Computed values

We ran HSE03 on NiAg2Cu2Al5 (space group Cm) and found that its calculated band-gap energy is 0.00 eV. Measurements on BaTi2O5 (C2) find an optical gap of 3.4 eV (roughly, at an unstated temperature, from the optical absorption edge, on a single crystal). When BaTi2O5 (space group Pnma) is calculated with r2SCAN meta-GGA, the calculated band-gap energy is 3.26 eV. When Bi3Sb2Se (space group Immm) is calculated with DFT-LDA, the calculated band-gap energy is 0.00 eV. In experiments on unstrained SbSeBr (SbSI type, Pnma), the band gap is 1.84 eV. When SbSeBr (space group P63mc) (on the lattice of SbSeCl) is calculated with MS1, the calculated band-gap energy is 1.02 eV. When LaBi2O4I (space group P4/mmm) is calculated with GW (G₀W₀@r²SCAN), the calculated band-gap energy is 2.27 eV. We ran vdW-DF-cx on In5As2P2Sb (space group P1) (P1 order with 67% unlike pairs) and found that its calculated band-gap energy is 0.00 eV. When C20H28Br2O4 (space group P2_1/c) is calculated with PBEsol+D3(BJ), the calculated band-gap energy is 3.67 eV. When YZn2O6 (space group P-31m) is calculated with WC, the calculated band-gap energy is 0.00 eV. When Mg3Pb4S7 (space group R-3m) (+2.25% shear strain between [1-100] and [0001]) is calculated with GGA-PBEsol, the calculated band-gap energy is 0.00 eV. We ran GGA-PBEsol on YSc2In2N5 (space group R3m) (+2.25% uniaxial strain along [0001], other dimensions held) and found that its calculated band-gap energy is 1.05 eV. When HgZn5STe3Se2 (space group Pm) is calculated with HSE06 hybrid DFT, the calculated band-gap energy is 1.24 eV. When Ta2FeSi2 (space group P4/mbm) (at 2 GPa) is calculated with DFT-LDA, the calculated band-gap energy is 0.00 eV. When C14H12O8S4 (space group P-1) (+2.4% uniaxial strain along [100]) is calculated with r²SCAN+D3(BJ), the calculated band-gap energy is 0.97 eV. When Ti3MoAl2 (space group P-3m1) (+1.5% uniaxial strain along [0001]) is calculated with HSEsol, the calculated band-gap energy is 0.00 eV. We ran TPSS on GaAs5Se6Te3 (space group P3m1) (remark: doubtful: the gap is so narrow that the bands may be crossed or inverted) and found that its calculated band-gap energy is 0.13 eV. We ran GGA-PBEsol on V4CoNi4 (space group I4/mmm) and found that its calculated band-gap energy is 0.00 eV. When MoWIr4Ga2 (space group P4/mmm) is calculated with DFT-LDA, the calculated band-gap energy is 0.00 eV. We ran HSE06 hybrid DFT on Sc3In3WO12 (space group R3) and found that its calculated band-gap energy is 4.48 eV. We ran CAM-B3LYP on TeAsBr (space group C2/m) (remark: doubtful: the k-mesh, or the interpolation on it, may be too coarse) and found that its calculated band-gap energy is 3.41 eV. We ran r²SCAN50 on Mg3Zn3S4Se2 (space group P3m1) (-1% uniaxial strain along [1-100]) and found that its calculated band-gap energy is 5.68 eV. When FrRb2Ag3Sb2 (space group R-3m) is calculated with WC, the calculated band-gap energy is 1.06 eV. When Cs3RbOI2 (space group Immm) is calculated with AM05, the calculated band-gap energy is 0.99 eV. When Hf4Zr2FeAs2 (space group Amm2) (-2% uniaxial strain along [010]) is calculated with HSE12, the calculated band-gap energy is 0.00 eV. We ran HISS on RhPt5Al4 (space group P4/mmm) and found that its calculated band-gap energy is 0.00 eV. When RbZn2I5 (space group C2) is calculated with HSE06 hybrid DFT, the calculated band-gap energy is 4.06 eV. We ran HSE06+D3 on Hf3PtS2Se6 (space group P2/m) (+1% uniaxial strain along [010]) and found that its calculated band-gap energy is 0.88 eV. We ran r2SCAN meta-GGA on TiAuAl (space group P6_3/mmc) (+1.5% biaxial strain in the (10-10) plane, other dimensions held) and found that its calculated band-gap energy is 0.00 eV. We ran LC-ωPBE on C5H6N2O4 (space group P-1) and found that its calculated band-gap energy is 10.82 eV. When GaAl5P4As2 (space group Cm) (+2% biaxial strain in the (001) plane) is calculated with GW (G₀W₀@PBE), the calculated band-gap energy is 2.16 eV. When InAlPAs (space group P3m1) (+3% uniaxial strain along [1-100]) is calculated with HSE06 hybrid DFT, the calculated band-gap energy is 1.44 eV. We ran HSE06+D3(BJ) on Mo4ReS9Te (space group Cm) (-2.4% biaxial strain in the (001) plane, other dimensions held) and found that its calculated band-gap energy is 0.00 eV. Experimentally, unstrained CsHgNO3Cl2 (P63/mmc) has a band gap of 3.1 eV. We ran HSE06 hybrid DFT on CsHgNO3Cl2 (space group P6_3/mmc) (+1% biaxial strain in the (10-10) plane) and found that its calculated band-gap energy is 4.62 eV.